formula & space group & case & theory & remark & result & observed \\
\hline
Ta$_{5}$Ga$_{6}$ & Cmmm, #65 & at 20 GPa & r²SCAN & - & lattice constant a 4.267 Å; lattice constant b 27.14 Å; lattice constant c 2.787 Å; density 13.62 g/cm³; mean distance to the nearest neighbour 2.544 Å; shortest distance from Ga to its first shell of neighbours 2.337 Å & - \\
Fe$_{5}$Al$_{3}$ & Cmmm, #65 & +1.5% uniaxial strain along [001] & PBEsol & - & lattice constant a 5.581 Å; lattice constant b 7.971 Å; lattice constant c 4.036 Å; density 6.663 g/cm³; mean distance to the nearest neighbour 2.422 Å; shortest distance from Fe to its first shell of neighbours 2.415 Å & - \\
ZnGeN2 & R3m & - & PBEsol & - & lattice constant a 3.183 Å; lattice constant c 15.76 Å; density 5.982 g/cm³; mean distance to the nearest neighbour 1.873 Å & - \\
ordered PbS$_{0.2}$Se$_{0.8}$ & C2/m, #12 & +2% biaxial strain in the (001) plane & HSE06 & - & lattice constant a 14.66 Å; lattice constant b 4.419 Å; lattice constant c 10.48 Å; density 7.782 g/cm³; mean distance to the nearest neighbour 3.051 Å; shortest distance from S to its first shell of neighbours 3.010 Å & - \\
TiMo$_{4}$Al & C2/m, #12 & +1.5% uniaxial strain along [001] & r²SCAN & - & lattice constant a 9.786 Å; lattice constant b 3.163 Å; lattice constant c 6.412 Å; density 8.073 g/cm³; mean distance to the nearest neighbour 2.658 Å; shortest distance from Mo to its first shell of neighbours 2.616 Å & - \\
3R-Ta$_{2}$CS$_{2}$ & R$\bar{3}$m, #166 & +1% biaxial strain in the (0001) plane & r2SCAN+D3(BJ) & - & lattice constant a 3.306 Å; lattice constant c 25.38 Å; density 9.081 g/cm³; mean distance to the nearest neighbour 2.337 Å; shortest distance from C to its first shell of neighbours 2.240 Å; longest distance from C to its first shell of neighbours 2.240 Å & unstrained Ta2CS2 (tetradymite type, R-3m): a = 3.276, c = 25.62 Å (high-temperature phase) \\
Al3N2As & Cmc21 & +2.25% biaxial strain in the (001) plane & HSE06 & - & lattice constant a 10.51 Å; lattice constant b 5.936 Å; lattice constant c 5.300 Å; density 3.692 g/cm³; mean distance to the nearest neighbour 2.016 Å; shortest distance from N to its first shell of neighbours 1.915 Å & - \\
LaPd2Al2 & P4/nmm & - & r²SCAN & - & lattice constant a 4.432 Å; lattice constant c 10.03 Å; density 6.838 g/cm³; mean distance to the nearest neighbour 2.687 Å & a = 4.439, c = 9.915 Å (tetragonal CaBe2Ge2 type, powder X-ray diffraction) \\
CoNi$_{2}$Pd & P4/mmm, #123 & +1% biaxial strain in the (001) plane & PBEsol & - & lattice constant a 2.589 Å; lattice constant c 6.924 Å; density 10.12 g/cm³; mean distance to the nearest neighbour 2.466 Å; shortest distance from Co to its first shell of neighbours 2.425 Å; longest distance from Co to its first shell of neighbours 2.589 Å & - \\
ScBiS$_{2}$ & C2/c, #15 & - & r²SCAN & - & lattice constant a 16.94 Å; lattice constant b 3.685 Å; lattice constant c 6.394 Å; density 5.334 g/cm³; mean distance to the nearest neighbour 2.611 Å; β of the conventional cell 97.19 ° & - \\
PuIn$_{2}$ & Cmmm, #65 & - & PBEsol & not the ground state & lattice constant a 5.073 Å; lattice constant b 8.818 Å; lattice constant c 3.151 Å; density 11.16 g/cm³; mean distance to the nearest neighbour 2.999 Å; shortest distance from Pu to its first shell of neighbours 3.151 Å & - \\
B$_{7}$NP$_{6}$ & I$\bar{4}$m2, #119 & - & r²SCAN & - & lattice constant a 3.130 Å; lattice constant c 30.83 Å; density 3.029 g/cm³; mean distance to the nearest neighbour 1.904 Å; shortest distance from B to its first shell of neighbours 1.783 Å; longest distance from B to its first shell of neighbours 1.938 Å & - \\
La$_{2}$AsBi & R$\bar{3}$m, #166 & - & r²SCAN & - & lattice constant a 4.527 Å; lattice constant c 22.40 Å; density 7.038 g/cm³; mean distance to the nearest neighbour 3.173 Å & - \\
As$_{2}$S$_{3}$ & P$\bar{1}$, #2 & - & HSE06+D3 & - & lattice constant a 5.794 Å; lattice constant b 8.853 Å; lattice constant c 10.60 Å; density 3.176 g/cm³; mean distance to the nearest neighbour 2.251 Å; shortest distance from As to its first shell of neighbours 2.244 Å & a = 5.758, b = 8.717, c = 10.268 Å (single crystal, single-crystal X-ray diffraction, on the paper's own axes); As2S3 (monoclinic, P21/c): density 3.43 g/cm³ \\
MgCdRh8Zn4Si2 & I4/mmm & - & r²SCAN & - & lattice constant a 5.952 Å; lattice constant c 12.26 Å; density 9.773 g/cm³; mean distance to the nearest neighbour 2.563 Å; shortest distance from Rh to its first shell of neighbours 2.524 Å; longest distance from Rh to its first shell of neighbours 2.998 Å & - \\
Pd$_{3}$TaTeSe$_{7}$ & Pm, #6 & - & r2SCAN+D3(BJ) & - & lattice constant a 5.570 Å; lattice constant b 3.646 Å; lattice constant c 12.88 Å; density 7.508 g/cm³; mean distance to the nearest neighbour 2.517 Å; β of the conventional cell 93.74 ° & - \\